DFT results

r²SCAN+SOC predicts that the neutral Nb vacancy (V_Nb) (10-fold site) in Nb4Sn3 (I4/mmm, tetragonal) (supercell of 35 atoms, under niobium-rich conditions) (remark: doubtful: it includes the strain energy of another functional's geometry) has a defect formation enthalpy ΔHf of 2.0 eV.

DFT (PBEsol) predicts that S substituting for O in YAsO (Cm) (1 in 10) has a DOS within ~0.4 eV of EF of 0.162 states/eV per atom.

r2SCAN meta-GGA predicts that a (100)-oriented surface of YPd2Si (Pnma, orthorhombic) (d_slab = 3.6 Å) has a mean nearest-neighbour distance of 2.492 angstrom, a film thickness (nucleus to nucleus) of 2.100 angstrom and a minimum atomic pair distance r_min of 2.369 angstrom.

DFT-LDA gives a (100) film of VWRu (about 8 Å thick, with Fe for the outermost Ru) a workfunction of 3.6 eV.

DFT (PBEsol) gives Nb3Au2 (I4/mmm) a cell length a of 3.372 angstrom and a c of 15.18 angstrom. Measurements on it find a = 3.38, c = 15.18 Å (diffraction).

DFT-LDA predicts that a Co dopant on a Si site (Co_Si) (site 3 of 7) in Sn5Si7 (Pmm2, orthorhombic) (substituted fraction x = 1/14) (remark: doubtful) has a net spin magnetization integrated over the cell of 0.175 μ_B and a largest local magnetic moment (spin contribution) of 0.131 μ_B.

rMS-RPBEl gives Mg2ZnCdS3Se (P4/mmm, tetragonal) a computed band-gap energy of 0.0 eV.

WC predicts that an Y dopant on a Sr site (Y_Sr) in Sr2CaAl9 (R-3m, rhombohedral) (substituted fraction x = 1/8) has a DOS within ~0.4 eV of EF of 0.422 states/eV per atom.

HSE06 hybrid DFT gives an Au dopant on a Pt site (Au_Pt) in Ca2PtSi (R3m, rhombohedral) (substituted fraction x = 1/7) (remark: doubtful) a substitution energy of 1.1 eV.

vdW-DF-C09 gives a Bi dopant on a Ta site (Bi_Ta) (6-fold site) in TaN (P-62m, hexagonal) (substituted fraction x = 1/18) (remark: doubtful: it includes the strain energy of another functional's geometry) a substitution energy of 7.9 eV.

DFT (PBEsol) gives Li2CoCrO4 (P2/m, monoclinic) a cell length a of 4.905 angstrom, a lattice parameter b of 2.828 angstrom and a c of 4.996 angstrom.

EAM (force field) predicts that TiNiCo2Al10 (I4/mmm) (remark: doubtful: it relaxed to a cell whose proportions differ from the given one's by over 8%) has a polycrystalline shear modulus in the Voigt-Reuss-Hill approximation of 23.33 GPa, an E_Hill of 64.23 GPa, a max. Γ phonon freq. (computed cell) of 331.1 cm-1, a ν_VRH of 0.377, a vL (polycrystal) of 5.798 km/s and a transverse sound velocity vt of the polycrystalline aggregate of 2.580 km/s.